Computed values

Within optB88-vdW, GeSi11 in Cm (+1.2% biaxial strain in the (001) plane) is found to have a hole mass (harmonic mean over directions) of 0.201 m_e. Within MACE-MPA-0 (machine-learned potential), LaYAl2O6 in R32 (-1% biaxial strain in the (0001) plane) is found to have an energy relative to the unstrained cell of 3.051 meV/atom and a mean in-plane stress, positive in tension of -4.574 GPa. Within DFT-PBEsol, hexagonal close-packed rhodium (at 4.5 gigapascals) is found to have a density of states within about 0.2 eV of the Fermi level of 1.575 states/eV per atom and a mean Fermi velocity of 3.989 10⁵ m/s. trigonal Fe<sub>3</sub>Co<sub>10</sub>Pd in P3m1, #156 was studied in DFT (LDA), where its density of states within about 0.4 eV of the Fermi level equals 1.409 states/eV per atom, its spin polarisation near the Fermi level equals -13.12 % and its largest spin moment on one atom equals 1.918 μB. NaLiCu2O4 in P-1 was studied in PBE+D3(BJ), where its calculated band gap equals 0.5 eV. rhombohedral B<sub>6</sub>N<sub>5</sub>P in R3, #146 (-3.6% (0001) biaxial strain, out-of-plane dimension fixed) was studied in revPBE, where its electron effective mass equals 0.40 m_e. rock-salt PbSe in Fm-3m was studied in PET-OMat-S (machine-learned potential), where its volume equals 30 Å³/atom. In the lab, PbSe (Fm-3m) shows a volume of 28.71 Å³/atom (diffraction). monoclinic InGa<sub>2</sub>P<sub>3</sub> in Cm, #8 was studied in DFT (LDA), where its hole mass (harmonic mean over directions) equals 0.220 m_e. Within DFT-PBEsol, w-boron arsenide is found to have a static dielectric constant of 10. tetragonal Sr<sub>3</sub>Ti<sub>2</sub>NbO<sub>9</sub> in P4/mmm, #123 was studied in DFT (r2SCAN), where its calculated band gap equals 0.0 eV. Within PBE+D3, hcp lithium in P6<sub>3</sub>/mmc, #194 (applied [11-20]–[1-100] shear of +5.4%) is found to have a density of states within about 0.2 eV of the Fermi level of 0.476 states/eV per atom, a mean Fermi velocity of 7.617 10⁵ m/s, an energy relative to the unstrained cell of 1.396 meV/atom and a shear stress of 0.373 GPa. Within DFT-PBEsol, MgB2Si2 in Pnnm (remark: without LO-TO splitting) is found to have a highest zone-center phonon of 747 cm-1. tetragonal SrCu<sub>2</sub>Ge<sub>2</sub> in I4/mmm, #139 was studied in PET-OMat-S (machine-learned potential), where its formation energy equals -0.4 eV/atom. BeZnSeTe in P3m1 (+0.75% biaxial strain in the (0001) plane) was studied in PET-OMat-S (machine-learned potential), where its energy relative to the unstrained cell equals 1.000 meV/atom and its mean in-plane stress, positive in tension equals 0.912 GPa. tetragonal PtNiGa<sub>2</sub> in P4/mmm, #123 ((001) in-plane biaxial strain of +2.4%) was studied in MACE-MPA-0 (machine-learned potential), where its energy relative to the unstrained cell equals 6.826 meV/atom and its mean in-plane stress, positive in tension equals 3.598 GPa. 2H-silicon carbide in P6<sub>3</sub>mc, #186 (+1.6% (10-10) biaxial strain, out-of-plane dimension fixed) was studied in PET-OMAD-S (machine-learned potential), where its energy relative to the unstrained cell equals 8.878 meV/atom and its mean in-plane stress, positive in tension equals 8.353 GPa.